{"formula": "VCrPt4", "sg": "Pmmm, #47", "case": "+3% uniaxial strain along [010], other dimensions held", "xc": "AM05", "net magnetic moment μ [μB per atom]": 0.3}
{"formula": "In4TeN3", "sg": "Pm-3m, #221", "xc": "MS-B86bl", "DOS within ~0.4 eV of EF [states/eV per atom]": 0.138}
{"formula": "Hf2WSi6", "sg": "C222", "xc": "SevenNet-0 (machine-learned potential)", "formation energy [eV/atom]": -0.5}
{"formula": "ScZnGa2", "sg": "R-3m, #166", "xc": "DFT (PBEsol)", "remark": "without LO-TO splitting", "highest-frequency Γ mode without LO–TO splitting [1/cm]": 239}
{"formula": "Na2Ga2O2SSe", "sg": "Pm, #6", "case": "-2% biaxial strain in the (001) plane", "xc": "r2SCAN meta-GGA", "longest Na–X distance (X = first-shell neighbor) [Å]": 2.365, "εzz (z normal to the (001) plane) [%]": 1.801}
{"formula": "Li2SrSnTe2Se2", "sg": "Fmm2, #42", "xc": "r2SCAN meta-GGA", "theoretical density [g/cm3]": 4.564, "nearest-neighbor distance averaged over all atoms [Å]": 2.729, "a-axis lattice constant [Å]": 10.06, "b-axis length [Å]": 10.67, "unit cell dimension c [Å]": 8.587, "avg. distance from Se to its 3 NNs [Å]": 2.654}
{"formula": "Rb2HgGeSe4", "sg": "I-42m, #121", "case": "-0.5% biaxial strain in the (100) plane", "xc": "r2SCAN meta-GGA", "unit cell dimension c [Å]": 6.958, "theoretical density [g/cm3]": 5.267, "nearest-neighbor distance averaged over all atoms [Å]": 2.697, "distance from mercury to the closest atom in its first coordination shell [Å]": 2.720, "longest Hg–X distance (X = first-shell neighbor) [Å]": 2.720, "εzz (z normal to the (100) plane) [%]": 0.300}
{"formula": "Hf2CuH2", "sg": "I4/mmm, #139", "case": "on the lattice of Hf2PdH2", "xc": "r2SCAN+SOC", "DOS within ~0.2 eV of EF [states/eV per atom]": 0.617}
{"formula": "LaCuOTe", "sg": "P4/nmm", "xc": "SevenNet-0 (machine-learned potential)", "mean atomic volume [Å³ per atom]": 21}
{"formula": "D022 WNi3", "xc": "r2SCAN+rVV10", "formation energy [eV/atom]": 0.0}
{"formula": "TeSeO6", "sg": "Pnn2", "xc": "MACE-MPA-0 (machine-learned potential)", "formation energy [eV/atom]": -0.7}
{"formula": "rhombohedral arsenic telluride", "case": "-3% uniaxial strain along [0001]", "xc": "HSE06+D3(BJ)", "remark": "doubtful: the gap is so narrow that the bands may be crossed or inverted", "calculated direct band gap [eV]": 0.124, "observed": "unstrained As2Te3 (monoclinic, C2/m): band gap = 1.0 eV (0 K)"}
{"formula": "Y3Co2Ga", "sg": "P4/mmm, #123", "xc": "HSE06 hybrid DFT", "bulk modulus K [GPa]": 68}
{"formula": "WSSe", "sg": "R3m, #160", "case": "at 4 GPa", "xc": "HSE06+D3(BJ)", "calculated electronic band gap [eV]": 1.2, "observed": "WSSe (R3m): optical gap = 1.77 eV (film, 1 layer, 295 K, micro-photoluminescence peak)"}
{"formula": "BaSr5O6", "sg": "P-62m, #189", "xc": "r2SCAN meta-GGA", "average ε∞": 3.735, "directionally averaged long-wavelength refractive index": 1.933, "birefringence Δn (ne − no)": 0.034}
{"formula": "Na2CdThTe4", "sg": "P2/m, #10", "xc": "HSE06 hybrid DFT", "calculated direct band gap [eV]": 1.640}